Calculated properties

wolframite-type NiO₄W, spins up-up-down-down; PBEsol+U; maximum atom-resolved spin moment 1.798 μB; relative energy E_rel (ferromagnetic start = 0) -2.789 meV per Ni atom [measured: NiO4W (P2/c): ordered moment = 2.25 μB (single crystal, for Ni, single-crystal neutron diffraction)]
Br₆C₄ (C2/m, #12); PBEsol+D3(BJ); hole effective mass (harmonic mean over directions) 1.806 m_0
As2SSe2 (R-3m), at 2 GPa; HSE06+D3(BJ); volume 19.9 Å³/atom
ordered Hf₀.₆Zr₀.₄N (C2/m, #12), on the lattice of Hf3Nb2N5; DFT (r2SCAN); mean nearest-neighbour (NN) spacing 2.213 Å; mean distance between the zirconium site and the 6 closest atoms 2.282 Å